SrWF6 [C2] was studied in GGA-PBEsol, where its volume equals 17.1 Å³ per atom.
Sn4SeS3 [P1] was studied in r2SCAN+rVV10, where its volume equals 25.4 Å³ per atom.
Within r²SCAN, half-Heusler TiIrAs is found to have a volume of 17.1 Å³ per atom.
Ti2Mn3PdCd2 [Fmmm] was studied in GGA-PBEsol (remark: doubtful), where its volume equals 14.8 Å³ per atom.
La2CoNiN [P4/mmm, #123] was studied in SevenNet-l3i5 (machine-learned potential), where its volume equals 19.1 Å³ per atom.
Within GGA-PBEsol, Sc2Hf3N4 [P-3m1, #164] is found to have a volume of 12.5 Å³ per atom.
ZnCu3O4 [Pm-3m, #221] was studied in SevenNet-l3i5 (machine-learned potential), where its volume equals 9.6 Å³ per atom.
PbCuTe2 [P4/nmm] was studied in GGA-PBEsol, where its volume equals 27.6 Å³ per atom.
Pt3Cu [R-3m, #166] was studied in GGA-PBEsol, where its volume equals 14.2 Å³ per atom.
SrScAs [P4/nmm, #129] was studied in PET-OMat-S (machine-learned potential), where its volume equals 29.6 Å³ per atom.
B3N2P [I-4m2, #119] was studied in PET-OMAD-S (machine-learned potential), where its volume equals 7.6 Å³ per atom.
Within HISS, Zr6CN4O [C2, #5] is found to have a volume of 12.0 Å³ per atom.
Ni3Cu2Ga [Cmmm, #65] was studied in r²SCAN, where its volume equals 11.2 Å³ per atom.
Within MACE-MPA-0 (machine-learned potential), Ti2Ru3Ga [P-3m1, #164] is found to have a volume of 14.3 Å³ per atom.
Within HSE, Pt3ZnPbSb [Amm2] is found to have a volume of 19.7 Å³ per atom.
SnPbSi4Ge6 [C2, #5] was studied in rVV10, where its volume equals 25.5 Å³ per atom.
K2NaGaH6 [Fm-3m, #225] was studied in r2SCAN+D3(BJ), where its volume equals 12.7 Å³ per atom.
Within HSE12s, Y2ScHf3Ir6 [Immm, #71] is found to have a volume of 17.9 Å³ per atom.
GaGeSe [R-3m] was studied in HSE06+D3, where its volume equals 24.5 Å³ per atom.
La6Ni4N6Sb3P [Amm2, #38] was studied in HSE, where its volume equals 17.5 Å³ per atom.
VNi3 [P63/mmc, #194] was studied in HSEsol, where its volume equals 10.5 Å³ per atom. When VNi3 (I4/mmm) is measured, the volume is 11.31 Å³/atom (diffraction).
Within MACE-MPA-0 (machine-learned potential), FeAg4Pd2Cu2 [Cm, #8] is found to have a volume of 15.5 Å³ per atom.
V5RhPt4 [P4/mmm, #123] was studied in GGA-PBEsol, where its volume equals 13.7 Å³ per atom.
La2Fe2SiGe3 [Pm] was studied in GGA-PBEsol, where its volume equals 18.3 Å³ per atom.
NiSn2 [Fm-3m, #225] was studied in GGA-PBEsol, where its volume equals 19.9 Å³ per atom.
Ag7Mn [P-1] was studied in GGA-PBEsol, where its volume equals 16.4 Å³ per atom.
Sc3TiNiPd3 [C2/c, #15] was studied in PET-OMat-S (machine-learned potential), where its volume equals 17.2 Å³ per atom.
Within HSE, HfTiZr2Co2Si4 [C222, #21] is found to have a volume of 16.2 Å³ per atom.
FrK2Ag3Bi2 [R-3m, #166] was studied in GGA-PBEsol, where its volume equals 33.0 Å³ per atom.
Within r²SCAN, Zn2SnGeO6 [R3, #146] is found to have a volume of 10.4 Å³ per atom.
SrLaCo2O5 [P4/mmm, #123] was studied in GGA-PBEsol (remark: doubtful), where its volume equals 11.9 Å³ per atom.
Within MACE-MPA-0+D3(BJ) (machine-learned potential), BiSbSeTe2 [R-3m, #166] is found to have a volume of 31.0 Å³ per atom.